Calculated properties

Task: estimate the r²SCAN result for Pd substituting for In in zinc-blende InSb (F-43m) (1 in 16) (remark: doubtful).
Answer: net spin moment of the cell 0.001 μB and largest spin moment on one atom 0.000 μB

Q: What does HSE give for a Si substitutional on As in Ga$_{3}$AlP$_{2}$As$_{2}$ (Amm2) (substitution level 1/8)?
A: The substitution energy is 2.16 eV.

Q: What does DD-r²SCANH give for cesium sodium iron chloride (Cs$_{2}$NaFeCl$_{6}$) (I4/mmm)?
A: The calculated widest gap near the Fermi level is 4.602 eV, the calculated gap between filled and empty levels is 4.602 eV and the largest spin moment on one atom is 4.288 μB.
When Cs2NaFeCl6 (Fm-3m) is measured, the band gap is 2.07 eV and the ordered moment is 3.4 μB (for Fe, 1.5 K, neutron powder diffraction).

Task: estimate the MACE-MPA-0 (machine-learned potential) result for RuRhFe$_{2}$P$_{4}$ (Pm).
Answer: volume 12.5 Å³/atom

Task: estimate the GGA-PBEsol result for pyrite-type magnesium ditelluride(110) (5.0 Å thick film).
Answer: ionization energy 4.95 eV

Task: estimate the r²SCAN result for WTi$_{3}$Mo$_{2}$C$_{6}$(100) (C2/m) (9.2 Å thick film).
Answer: work function 3.92 eV

Task: estimate the SevenNet-l3i5 (machine-learned potential) result for Pt$_{12}$CoNi$_{2}$ (I4/m).
Answer: formation energy -0.05 eV/atom

Q: What does GGA-PBEsol give for Ag substituting for Bi in Bi2Ge3O9 (P63/m) (1 in 4)?
A: The calculated widest gap near the Fermi level is 2.822 eV and the calculated gap between filled and empty levels is 0.041 eV.

Task: estimate the GGA-PBEsol result for Co substituting for Pt in PuPt2 (Fd-3m) (1 in 16) (remark: doubtful).
Answer: lattice constant a 7.569 Å, mean distance from the doped site to its 6 nearest neighbours 2.588 Å and change in volume per atom -1.242 %

Q: What does HSE give for a neutral Sb vacancy (next to 2 Y) in Ba$_{3}$YSb$_{3}$ (C2/c) (28-atom simulation cell)?
A: The calculated widest gap near the Fermi level is 0.435 eV and the calculated gap between filled and empty levels is 0.000 eV.

Q: What does r²SCAN+D3(BJ)-ATM give for a neutral Br vacancy in a sheet of H$_{3}$OBr (pure-element reservoirs, 35-atom supercell)?
A: The formation energy is 4.05 eV.

Q: What does r²SCAN give for Pt substituting for Rh in CaRh4P3 (P4/mmm) (1 in 16)?
A: The substitution energy is 0.72 eV.

Q: What does GGA-PBEsol give for KAlTi$_{2}$O$_{6}$(110) (C2/c) (13.5 Å thick film)?
A: The calculated band gap is 3.87 eV.

Task: estimate the MACE-MPA-0 (machine-learned potential) result for neutral antisite Li on the Os sublattice in Ba$_{2}$LiOsO$_{6}$ (Fm$\bar{3}$m) (pure-element reservoirs, 40-atom supercell).
Answer: formation energy 6.64 eV

Q: What does LDA give for a Pb substitutional on Al (13-fold site) in β-Mn$_{3}$Al$_{9}$Si (substitution level 1/18) (remark: doubtful: the moment doesn't fit the electron count, so bands are partly filled on this k-mesh)?
A: The net spin moment of the cell is 6.249 μB and the largest spin moment on one atom is 1.171 μB.

Task: estimate the GGA-PBEsol result for the (001) surface of MnPd4 (I4/m) (7.8 Å film) (remark: not the ground state).
Answer: mean distance to the nearest neighbour 2.685 Å, distance between the film's outermost nuclei 5.803 Å and shortest distance between two atoms 2.670 Å

Task: estimate the GGA-PBEsol result for Mn$_{3}$Si$_{2}$ (R$\bar{3}$m).
Answer: formation energy -0.30 eV/atom

Task: estimate the GGA-PBEsol result for CaCo$_{2}$SiP (I4mm).
Answer: density of states within about 0.4 eV of the Fermi level 0.624 states/eV per atom

Task: estimate the HSE result for Ti$_{3}$Co$_{2}$Au$_{3}$ (P$\bar{6}$2m).
Answer: density of states within about 0.4 eV of the Fermi level 0.414 states/eV per atom

Q: What does vdW-DF2 give for a Cs substitutional on Rb in RbKCuAs (P2$_{1}$/m) (substitution level 1/8) (remark: doubtful: it includes the strain energy of another functional's geometry)?
A: The substitution energy is 0.00 eV.

Q: What does PET-MAD-S 1.6 (machine-learned potential) give for Ba$_{4}$SbBr$_{5}$ (C2/m) (remark: without LO-TO splitting)?
A: The highest zone-center phonon frequency is 130 cm-1.

Q: What does GGA-PBEsol give for a slab model of the (100) surface of CoCu$_{2}$Al$_{4}$ (around 12 Å in thickness, indices relative to the ordered structure's axes, outermost Al exchanged for Mg)?
A: The mean distance to the nearest neighbour is 2.533 Å, the height between the outermost atoms is 12.02 Å and the distance from a replaced site to the nearest atom of the rest of the film is 2.555 Å.

Q: What does SevenNet-l3i5 (machine-learned potential) give for Sr2Sn3O8 (C2/m)?
A: The shear modulus (Hill average) is 41.20 GPa, the Young's modulus (Hill average) is 108.8 GPa, the Poisson's ratio (Hill average) is 0.321, the longitudinal speed of sound in a polycrystal is 5.361 km/s, the transverse speed of sound in a polycrystal is 2.755 km/s and the elastic Debye temperature is 368.3 K.

Task: estimate the HSE result for Ti8O15 (P-1).
Answer: formation energy -3.17 eV/atom
In experiments on Ti8O15 (P-1), the formation enthalpy is -7105 kJ/mol, or -3.2017 eV/atom (298 K).

Task: estimate the MACE-MPA-0 (machine-learned potential) result for a P substitutional on O in CaOF (C2/m) (substitution level 1/8).
Answer: substitution energy 3.05 eV

Task: estimate the GGA-PBEsol result for a neutral Al vacancy (next to 10 Al and 2 Au) in AuAl$_{7}$ (Fm$\bar{3}$m) (64-atom simulation cell) (remark: doubtful).
Answer: density of states within about 0.4 eV of the Fermi level 0.409 states/eV per atom

Q: What does PET-OMat-S (machine-learned potential) give for NbAu2 (P6/mmm)?
A: The formation energy is -0.16 eV/atom.

Q: What does MACE-MPA-0 (machine-learned potential) give for Fe$_{2}$CuCo$_{2}$Pt$_{4}$ (C2/m)?
A: The bulk modulus is 199 GPa.

Q: What does r²SCAN give for ZrVGe (I4/mmm)?
A: The calculated band gap is 0.00 eV.

Task: estimate the TM result for U3WN8 (Pm-3m).
Answer: mean electron effective mass 0.85 m_e

Task: estimate the r²SCAN result for calcium molybdenum oxide (CaMoO$_{4}$) (P2/c).
Answer: mean electron effective mass 1.63 m_e

Q: What does TPSS give for the (001) surface of IrPTe (P21/c) (9.1 Å film) (remark: doubtful: it includes the strain energy of another functional's geometry)?
A: The surface energy is 0.97 J/m2.